ordered Mg0.5Zn0.5O (space group No. 156)
functional: HSE06@PBE
computed bandgap: 4.15 eV
experimental value: Mg0.5Zn0.5O (alloy): band gap 4.5 eV (film)

chalcopyrite ZnGeP2
functional: HSE06@PBE
computed bandgap: 1.86 eV
experimental value: band gap 2.1 eV (chalcopyrite)

InScYN3 (space group No. 107), +3% equibiaxial strain in (110)
functional: r2SCAN
computed bandgap: 0.93 eV

YLuO3 (space group No. 156), at the lattice parameters of LaYO3
functional: r2SCAN
computed bandgap: 4.17 eV

ordered ThNBr0.5Cl0.5 (space group No. 11), -1.5% equibiaxial strain in (001)
functional: PBE0
computed bandgap: 4.30 eV

YAgCs2Cl6 (space group No. 225), +2% (001) biaxial strain, out-of-plane dimension fixed
functional: HSE06@PBE
computed bandgap: 5.32 eV

La2NCl3 (space group No. 72), -0.5% equibiaxial strain in (001)
functional: PBE
computed bandgap: 3.32 eV

α-Li3Sb
functional: GLLB-SC
computed bandgap: 1.31 eV
experimental value: band gap 1.0 eV (α, Na3As type, thermal gap, approximate)

Sn5Ge3O8 (space group Cm)
functional: LDA
computed bandgap: 1.55 eV

WS2, nanosheet, uniaxial Δa/a0 = +1% at fixed transverse dimensions, with a the shortest lattice vector
functional: WC
computed bandgap: 1.65 eV

In3ScO6 (space group R3), on the lattice of In3GaO6
functional: PBE
computed bandgap: 2.05 eV

Mn3Fe9Co4 (space group Pmmm), +1.5% uniaxial strain along [001], other dimensions held
functional: PBEsol
computed bandgap: 0.00 eV

GaIn2P3 (space group No. 8)
functional: PBE0@PBE
computed bandgap: 2.28 eV

Bi2Hg3 (space group No. 224), at the lattice parameters of Sn3Bi2
functional: LDA
computed bandgap: 0.00 eV

GaRuBi2O6 (space group No. 123), under 8 GPa pressure
functional: HSEsol
computed bandgap: 0.00 eV

In6Ag4Rb (space group No. 187), under 8 GPa pressure
functional: PBEsol
computed bandgap: 0.00 eV

SiTi (space group I-4m2)
functional: PBEsol+SOC
computed bandgap: 0.00 eV
experimental value: SiTi (Pnma): band gap 0 eV (metallic, no gap)

ordered Na1.5Li1.5As (space group No. 156)
functional: GW (G₀W₀@PBEsol)
computed bandgap: 1.22 eV

InAuBaAs2 (space group No. 156), +3% uniaxial deformation along [0001]
functional: PBEsol
computed bandgap: 0.00 eV

Al3PAs2 (space group No. 44), -1% uniaxial deformation along [100]
functional: revPBE
computed bandgap: 1.48 eV

BeK4PAs (space group No. 160), +1.12% [1-100]/[0001] shear strain
functional: HSE06@PBE
computed bandgap: 1.59 eV

VTaO5 (space group No. 107)
functional: HSE06
computed bandgap: 1.37 eV

vacancy-ordered double perovskite SnCs2Br6
functional: PBEsol
computed bandgap: 1.27 eV

TaLi7O6 (space group No. 146)
functional: HSE06@PBE
computed bandgap: 6.30 eV

MnBr2 (space group No. 12)
functional: rVV10
computed bandgap: 1.57 eV
experimental value: MnBr2 (P-3m1): band gap 4.4 eV (film, 1 layer, 1.7 K, scanning tunnelling spectroscopy)

AlSrLi3Te4 (space group No. 215)
functional: PBEsol
computed bandgap: 1.33 eV

Hf3N4 (space group No. 220)
functional: vdW-DF-cx
computed bandgap: 1.75 eV
experimental value: Hf3N4 (cubic (c-Hf3N4), I-43d): band gap 1.8 eV

SnHfO4 (space group No. 166), at the lattice parameters of HfTiO4
functional: PBEsol
computed bandgap: 2.89 eV

Mo4Ru (space group No. 139)
functional: PBE
computed bandgap: 0.00 eV

cubic BAs (space group F-43m), -0.8% biaxial strain in the (001) plane
functional: PBEsol
computed bandgap: 0.98 eV
experimental value: unstrained BAs (cubic (zinc blende), F-43m): band gap 1.82 eV (single crystal, 300 K, UV-visible absorption)

ordered Cd0.5Zn0.5O (space group No. 115), +4.5% [110]/[001] shear strain
functional: HSE06
computed bandgap: 1.47 eV

Ir2NiCoAl4 (space group Cmmm)
functional: LDA
computed bandgap: 0.00 eV